{"formula": "ordered Sn0.75Si1.25GeC", "sg": "P3m1, no. 156", "xc": "r²SCAN", "atomic volume [A^3/atom]": 18}
{"formula": "ordered Si0.5Ge0.5", "sg": "Pnma, no. 62", "xc": "GFN1-xTB (tight binding)", "atomic volume [A^3/atom]": 23}
{"formula": "anatase-type SnO2", "case": "-1% uniaxial strain along [110]", "xc": "PET-OMat-S (machine-learned potential)", "atomic volume [A^3/atom]": 14, "observed": "unstrained SnO2 (P42/mnm): volume = 11.92 Å³/atom (diffraction)"}
{"formula": "Si", "xc": "DFT-LDA", "atomic volume [A^3/atom]": 20, "observed": "volume = 20.02 Å³/atom (298 K, diffraction)"}
{"formula": "ordered NbW0.5Mo0.5S4", "sg": "Pmm2, no. 25", "case": "-2% biaxial strain in the (010) plane", "xc": "r2SCAN+D3(BJ)", "atomic volume [A^3/atom]": 18}
{"formula": "CuSbSe2", "sg": "R3m", "case": "at 1 GPa", "xc": "GGA-PBE", "atomic volume [A^3/atom]": 26}
{"formula": "PtAgCu2", "sg": "P2/m", "case": "+2% biaxial strain in the (001) plane", "xc": "GGA-PBEsol", "atomic volume [A^3/atom]": 14}
{"formula": "rock salt LiBr", "xc": "r2SCAN+rVV10", "atomic volume [A^3/atom]": 20, "observed": "volume = 20.81 Å³/atom (diffraction)"}
{"formula": "ordered Ga0.75In0.25P", "sg": "R3m, no. 160", "xc": "GFN1-xTB (tight binding)", "atomic volume [A^3/atom]": 23}
{"formula": "ordered Zr0.5Ti0.5O2", "sg": "P2_1/m, no. 11", "case": "-0.75% biaxial strain in the (100) plane", "xc": "SevenNet-l3i5 (machine-learned potential)", "atomic volume [A^3/atom]": 11}
{"formula": "ordered Ge1.5Si1.5N4", "sg": "R3, no. 146", "case": "+0.75% biaxial strain in the (0001) plane", "xc": "DFT-LDA", "atomic volume [A^3/atom]": 10}
{"formula": "SnZn2O3", "sg": "C2, no. 5", "xc": "SevenNet-l3i5 (machine-learned potential)", "atomic volume [A^3/atom]": 15}
{"formula": "Ba2PbZr3O9", "sg": "P4/mmm, no. 123", "xc": "SevenNet-0 (machine-learned potential)", "atomic volume [A^3/atom]": 15}
{"formula": "ordered Ge0.25Si0.75", "sg": "R3, no. 146", "xc": "GFN1-xTB (tight binding)", "atomic volume [A^3/atom]": 23}
{"formula": "ZrNiGe2Si2", "sg": "F222, no. 22", "xc": "DFT-LDA", "atomic volume [A^3/atom]": 15}
{"formula": "Al3PAs2", "sg": "Imm2, no. 44", "xc": "PET-OMat-S (machine-learned potential)", "atomic volume [A^3/atom]": 23}
{"formula": "SnSi5", "sg": "C2/m, no. 12", "xc": "DFT-LDA", "atomic volume [A^3/atom]": 22}
{"formula": "MgSiO3 ilmenite", "case": "+3% biaxial strain in the (0001) plane", "xc": "r²SCAN", "atomic volume [A^3/atom]": 9, "observed": "unstrained MgSiO3 (R-3): volume = 8.75 Å³/atom (diffraction)"}
{"formula": "LuBiAl2O6", "sg": "Fm-3m, no. 225", "case": "at 9 GPa", "xc": "r²SCAN", "atomic volume [A^3/atom]": 10}
{"formula": "Ti7IrSi8", "sg": "Pm", "case": "+0.5% biaxial strain in the (001) plane", "xc": "GGA-PBEsol", "atomic volume [A^3/atom]": 14}
{"formula": "ReRu2Si", "sg": "Fm-3m", "xc": "PET-OMat-S (machine-learned potential)", "atomic volume [A^3/atom]": 14}
{"formula": "La2ZnZrO6", "sg": "Fm-3m", "xc": "GGA-PBEsol", "atomic volume [A^3/atom]": 13}
{"formula": "ordered Ga0.5Al0.5P", "sg": "Pmc2_1, no. 26", "case": "-1.2% uniaxial strain along [001]", "xc": "SevenNet-l3i5 (machine-learned potential)", "atomic volume [A^3/atom]": 21}
{"formula": "Ga2AlAs3", "sg": "P3m1", "case": "P3m1 order with 33% unlike pairs", "xc": "PET-MAD-S 1.6 (machine-learned potential)", "atomic volume [A^3/atom]": 23}
{"formula": "InGaAl2S5O", "sg": "P1", "case": "+3% biaxial strain in the (001) plane", "xc": "SevenNet-l3i5 (machine-learned potential)", "atomic volume [A^3/atom]": 20}
{"formula": "ScInAl2O6", "sg": "R3, no. 146", "case": "-2% biaxial strain in the (11-20) plane", "xc": "GGA-PBEsol", "atomic volume [A^3/atom]": 10}
{"formula": "cubic perovskite BaMoO3", "xc": "GGA-PBEsol", "atomic volume [A^3/atom]": 13}
{"formula": "HfGeZrTiO8", "sg": "I-4, no. 82", "case": "+1.6% biaxial strain in the (001) plane", "xc": "GGA-PBEsol", "atomic volume [A^3/atom]": 11}
{"formula": "AuPd4In3", "sg": "P-6m2", "xc": "GGA-PBEsol", "atomic volume [A^3/atom]": 18}
{"formula": "InTe", "sg": "P6_3/mmc, no. 194", "xc": "r2SCAN+D3(BJ)", "atomic volume [A^3/atom]": 36, "observed": "InTe (Fm-3m): volume = 29.22 Å³/atom (diffraction)"}
{"formula": "PbTiO3", "sg": "Imma, no. 74", "xc": "GGA-PBEsol", "atomic volume [A^3/atom]": 12, "observed": "PbTiO3 (P4mm): volume = 12.68 Å³/atom (298 K, diffraction)"}
{"formula": "CdZn5S4Se2", "sg": "P3m1, no. 156", "case": "+0.8% uniaxial strain along [1-100]", "xc": "Stillinger-Weber (force field)", "atomic volume [A^3/atom]": 22}